DFT results

r²SCAN+rVV10 gives Zr3N3IF3 (space group P-1) a mean atomic volume of 18 Å³/atom.
r²SCAN+U gives the copper chromium oxide Cu2CrO5 (space group I4_1/a) a mean atomic volume of 11 Å³/atom.
r²SCAN+rVV10 gives MoCrAt6 (space group R3) a mean atomic volume of 38 Å³/atom.
r²SCAN+rVV10 gives the magnesium manganese nitride Mg2MnN2 (space group I4/mmm) a mean atomic volume of 16 Å³/atom.
DFT-r2SCAN predicts that MgRhGe (space group P4/nmm) has a mean atomic volume of 17 Å³/atom.
DFT-r2SCAN gives Pd2SbSe3 (space group P2_1) a mean atomic volume of 21 Å³/atom.
DFT-r2SCAN predicts that KHgTl (space group Pnma) has a mean atomic volume of 33 Å³/atom.
DFT-r2SCAN gives LiFeMoO4Cl (space group P21/m) a mean atomic volume of 15 Å³/atom. Measurements on it find a volume of 15.05 Å³/atom (diffraction).
DFT-PBEsol gives Rh6CaSbAs3 (space group P-6m2) a mean atomic volume of 16 Å³/atom.
DFT-r2SCAN gives intermetallic NbCo3Pd4 (space group P4/mmm) a mean atomic volume of 14 Å³/atom.
DFT-PBE gives the cesium thallium iodide CsTl4I5 (space group C2/m) a mean atomic volume of 48 Å³/atom.
DFT-r2SCAN gives RbKO (space group P4/nmm) a mean atomic volume of 22 Å³/atom.
DFT-r2SCAN gives the lithium oxide Li2O2 (space group P2_1/c) a mean atomic volume of 9 Å³/atom. Measurements on Li2O2 (P63/mmc) find a volume of 8.37 Å³/atom (diffraction).
DFT-PBE gives the rubidium copper oxide RbCu3O2 (space group P-3m1) a mean atomic volume of 21 Å³/atom.
DFT-r2SCAN predicts that ScNbAs2 (space group P63/mmc) (no spin) has a mean atomic volume of 19 Å³/atom.
r²SCAN+rVV10 gives the francium potassium yttrium chloride Fr2KYCl6 (space group Fm-3m) a mean atomic volume of 34 Å³/atom.
DFT-r2SCAN predicts that the silver calcium oxide AgCaO2 (space group C2/m) has a mean atomic volume of 14 Å³/atom.
DFT-PBE predicts that the potassium manganese sulfide K3MnS4 (space group Fmm2) has a mean atomic volume of 29 Å³/atom.
DFT-r2SCAN predicts that RbBF4 (space group P4/n) has a mean atomic volume of 14 Å³/atom. When RbBF4 (Pnma) is measured, the volume is 15.61 Å³/atom (diffraction).
r²SCAN+rVV10 predicts that the hafnium chloride HfCl2 (space group Pnma) has a mean atomic volume of 22 Å³/atom.
r²SCANh predicts that the strontium silver oxide SrAgO2 (space group P4/mmm) has a mean atomic volume of 15 Å³/atom.
DFT-r2SCAN predicts that the rubidium potassium chloride RbK3Cl5 (space group C2/m) has a mean atomic volume of 36 Å³/atom.
DFT-HSE06 gives the sodium gold fluoride NaAuF6 (space group R-3) a mean atomic volume of 16 Å³/atom.
HSE06+D3 predicts that GaOCl (space group Pca2_1) has a mean atomic volume of 20 Å³/atom.
DFT-PBE predicts that intermetallic Ca3LaBi3 (space group R3c) has a mean atomic volume of 33 Å³/atom.
r²SCAN+rVV10 gives BeBrF (space group C2/c) a mean atomic volume of 20 Å³/atom.
DFT-HSE06 predicts that the lithium tungsten oxide Li2WO4 (space group Fmm2) has a mean atomic volume of 11 Å³/atom. Measurements on Li2WO4 (C2/c) find a volume of 10.36 Å³/atom (diffraction).
rev-vdW-DF2 predicts that Ge2As (space group R-3m) has a mean atomic volume of 23 Å³/atom.
DFT-PBE gives LiTiOsSi (space group F-43m) a mean atomic volume of 13 Å³/atom.
DFT-r2SCAN predicts that intermetallic Ti4CuAl8 (space group Cmmm) has a mean atomic volume of 16 Å³/atom.
r²SCAN+U predicts that the sodium manganese chloride NaMn2Cl6 (space group C2/m) has a mean atomic volume of 24 Å³/atom.
DFT-r2SCAN gives LiTaMoO6 (space group P-421m) a mean atomic volume of 11 Å³/atom.